Calculations on Cd₃CTe (space group Pmmm, No. 47) with DFT (LDA) yield a calculated band gap of 0.00 eV.
Calculations on K6ZnSe4 (space group P63mc) (-1.5% biaxial strain in the (0001) plane) with revPBE yield a calculated band gap of 2.13 eV.
With DFT-r2SCAN, we obtain for Nb₈CN₇ (space group C2/m, No. 12) a formation energy of -1.27 eV per atom.
With DFT-PBE, we obtain for the Rh-Co compound RhCo (space group Imma, No. 74) a magnetic moment of 1.11 μB per atom.
Calculations on the Ga-Hg compound GaHg (space group P2₁3, No. 198) (same cell size and shape as AgHg) with DFT-PBE yield a mean distance to the nearest neighbour of 2.899 Å and a mean distance from the Ga site to its 7 nearest neighbours of 2.956 Å.
With DFT-r2SCAN, we obtain for BaB₂SnO₆ (space group R-3, No. 148) a volume of 12.9 Å³ per atom.
With DFT-r2SCAN, we obtain for ordered FeSe₀.₂₅Te₀.₇₅ (space group P-6m2, No. 187) a density of states within about 0.2 eV of the Fermi level of 0.766 states/eV per atom, a spin polarisation near the Fermi level of -42.47 % and a largest spin moment on one atom of 2.579 μB.
With DFT (LDA), we obtain for rock salt MoN a density of states within about 0.2 eV of the Fermi level of 0.829 states/eV per atom and a mean Fermi velocity of 6.233 10⁵ m/s.
With DFT-PBEsol, we obtain for WGe₃O₈ (space group C2, No. 5) an electron effective mass of 0.84 electron masses.
With PET-OMAD-S (machine-learned potential), we obtain for AlBN₂ (space group P3m1, No. 156) (remark: without LO-TO splitting) a highest zone-center phonon of 1022 cm⁻¹.
With DFT-r2SCAN, we obtain for ordered Ta₀.₄Nb₀.₆C (space group C2/m, No. 12) a mean distance from the C site to its first shell of neighbours of 2.348 Å.
Calculations on the Fe-Pt-Ni compound Fe₃Pt₂Ni₃ (space group P4mm, No. 99) with EAM (force field) yield an elastic constant C44 of 97.80 GPa.
Calculations on 2H-WSSe (space group P63mc) (+2% biaxial strain in the (0001) plane) with PET-OMAD-S+D3(BJ) (machine-learned potential) yield an energy relative to the unstrained cell of 12.54 meV/atom and a mean in-plane stress, positive in tension of 5.520 GPa.
Experiment gives unstrained NaNO3 (R-3c) a size of the birefringence of 0.25 (at 589 nm). Experiment gives unstrained NaNO3 (nitratine, R-3c) a refractive index of 1.5 (at 589 nm, mean refractive index). With DFT-PBE, we obtain for nitratine (NaNO3) (space group R-3c) (-3% biaxial strain in the (0001) plane) a lowest optical phonon at the zone centre (negative if imaginary) of 60.47 cm⁻¹, a mean electronic relative permittivity of 2.230, a long-wavelength refractive index (mean over directions) of 1.493 and a birefringence (extraordinary less ordinary index) of -0.227.
With SevenNet-l3i5 (machine-learned potential), we obtain for Ca4Te3Se (space group Pm-3m) a formation energy of -1.72 eV per atom.
With DFT-PBEsol, we obtain for Ga₂InN₂Sb (space group Imm2, No. 44) (under biaxial strain of +2% in the (001) plane) a density of states within about 0.2 eV of the Fermi level of 0.203 states/eV per atom and a mean in-plane stress, positive in tension of 2.729 GPa.
With PBE+D4, we obtain for Ga2AlSbAs2 (space group I-4m2) an electron effective mass of 0.03 electron masses.
Calculations on PbZr₂SiO₈ (space group I-4m2, No. 119) with revPBE yield a volume of 13.1 Å³ per atom.
Calculations on Sr2RhO4 (space group I4/mmm) (at 9 GPa) with PET-OMat-S (machine-learned potential) yield a volume of 13.2 Å³ per atom.
Experimentally, unstrained HgO (Imm2) has a volume of 16.13 Å³/atom (diffraction). Calculations on cinnabar-type HgO (uniaxial strain ε = +1.5% along [1-100]) with MACE-MPA-0+D3(BJ) (machine-learned potential) yield a volume of 17.0 Å³ per atom.
Calculations on ordered In₀.₅Ga₀.₅AlO₃ (space group Cm, No. 8) with DFT-PBEsol yield a shortest distance from Ga to its first shell of neighbours of 1.818 Å and a longest distance from Ga to its first shell of neighbours of 1.870 Å.
With CHGNet 0.3.0 (machine-learned potential), we obtain for ordered Ge₀.₂₅Si₀.₇₅C (space group P3m1, No. 156) (20 GPa) a volume of 10.2 Å³ per atom.
Calculations on the Nb-Ni-Ag compound Nb₂Ni₃Ag (space group R-3m, No. 166) with DFT-PBE yield a magnetic moment of 0.27 μB per atom.
With DFT-PBE, we obtain for Zn4SSeTe2 (space group P3m1) an electron effective mass of 0.09 electron masses.
Calculations on sodium copper niobium oxide (NaCuNb₂O₆) (space group R3, No. 146) with WC yield a formation energy of -2.28 eV per atom.
With DFT-r2SCAN, we obtain for a two-dimensional (2D) nanosheet of lead oxide (PbO) a lowest optical phonon at the zone centre (negative if imaginary) of 54.76 cm⁻¹.
With MACE-MPA-0 (machine-learned potential), we obtain for ordered Si₀.₅Sn₀.₅ (space group C2/c, No. 15) (under biaxial strain of +1% in the (001) plane) a volume of 27.4 Å³ per atom.
Calculations on ordered Sn₀.₅Ge₀.₂₅Si₀.₂₅ (space group P3m1, No. 156) with DFT-PBEsol yield a formation energy of 0.10 eV per atom.
With DFT-PBE, we obtain for calcium lead hafnium oxide (CaPbHf₂O₆) (space group Amm2, No. 38) a calculated band gap of 3.32 eV.
Calculations on the Ni-Cu compound NiCu₃ (space group Cmmm, No. 65) (1.5 GPa) with DFT-PBEsol yield a density of states within about 0.2 eV of the Fermi level of 0.507 states/eV per atom and a mean Fermi velocity of 5.488 10⁵ m/s.
With DFT-PBE, we obtain for AlInMnNi (space group P4/mmm) a density of states within about 0.2 eV of the Fermi level of 0.584 states/eV per atom, a spin polarisation near the Fermi level of -0.34 % and a largest spin moment on one atom of 2.781 μB.
With LAK, we obtain for Cu₄SiCO₆ (space group C2, No. 5) (remark: doubtful: it includes the strain energy of another functional's geometry) a formation energy of -1.29 eV per atom.